DFT results

| Compound | Space group | System | lab value | Theory | Atomic volume [Å³/atom] |
|---|---|---|---|---|---|
| alpha-LiAlO₂ | - | no spin | LiAlO2 (P41212): volume = 10.43 Å³/atom (345 K, diffraction) | r²SCAN | 8 |
| Cr3Al | Pm-3n | no spin | - | r²SCAN | 12 |
| Ga₂TeSe₂ | I4₁md, tetragonal | - | volume = 28.26 Å³/atom (diffraction) | r²SCAN+rVV10 | 28 |
| RhIr₃ | P6̄m2, hexagonal | - | - | r²SCAN | 14 |
| CaBiCrO₅ | Pbca, orthorhombic | - | - | r²SCAN | 15 |
| Ag₈RuSb₇S₈ | P1, triclinic | - | - | r²SCAN+rVV10 | 25 |
| Y₃CBi | Cmmm, orthorhombic | - | - | r²SCAN | 24 |
| NbMn₂Ni₉ | P4/mmm, tetragonal | - | - | r²SCAN | 12 |
| ordered Cd₀.₇₅Zn₀.₂₅S | P4̄3m, cubic | - | - | r²SCAN | 24 |
| BaPtAuSn₂ | P4/nmm, tetragonal | - | - | r²SCAN | 25 |
| Be35FeSe36 | P1 | - | - | r²SCAN | 18 |
| SrMnGe2O6 | C2/c | - | - | r²SCAN+U+rVV10 | 13 |
| CrHf₇Zr₈O₃₂ | I4̄2m, tetragonal | - | - | r²SCAN | 11 |
| LuIn3Al8Sb12 | P1 | - | - | HSEsol | 31 |
| NaAg4Zn7In4Te16 | I-4 | - | - | HSEsol | 31 |
| Pr₇ScNb₈O₃₂ | C2, monoclinic | - | - | r²SCAN | 13 |
| Al2S3 | R-3c | - | - | r²SCAN+rVV10 | 17 |
| AgCdInS₃ | C222, orthorhombic | - | - | r²SCAN+rVV10 | 24 |
| GaSiTe | R3̄m, rhombohedral | - | - | HSE06+D3 | 25 |
| Mg₁₅NiS₁₆ | Im3̄m, cubic | - | - | r²SCANh | 17 |
| Fe₅Ni₄ | I4/mmm, tetragonal | - | - | r²SCAN | 11 |
| Th₂SiI₂ | P3̄m1, trigonal | - | - | vdW-DF3-opt2 | 34 |
| Cs₂Cu₂TiSe₄ | P4₂/mcm, tetragonal | - | volume = 27.08 Å³/atom (153 K, diffraction) | r²SCAN+rVV10 | 27 |
| Ga₃₂Al₁₅O₆₉(BO₃) | P3, trigonal | - | - | r²SCAN | 9 |
| Sc₅GeSe₅ | C2/m, monoclinic | - | - | r²SCAN | 22 |
| BaMg2F6 | P4/mmm | - | - | r²SCAN | 14 |
| ordered inverse spinel Zn₂SnO₄ | P4₁22, tetragonal | - | - | r²SCAN+rVV10 | 11 |
| Ce2BiTe | P4/mmm | - | - | r²SCAN+rVV10 | 34 |
| CsBiGeS4 | P21/c | - | volume = 28.72 Å³/atom (153 K, diffraction) | r²SCAN+rVV10 | 28 |
| YScZn | Pnma | - | - | r²SCAN | 23 |
| Li₂W₂O₇ | P1̄, triclinic | - | volume = 12.26 Å³/atom (diffraction) | HSE06 | 12 |
| ReAl₃₁Sb₈As₂₄ | R3m, rhombohedral | - | - | r²SCAN+rVV10 | 24 |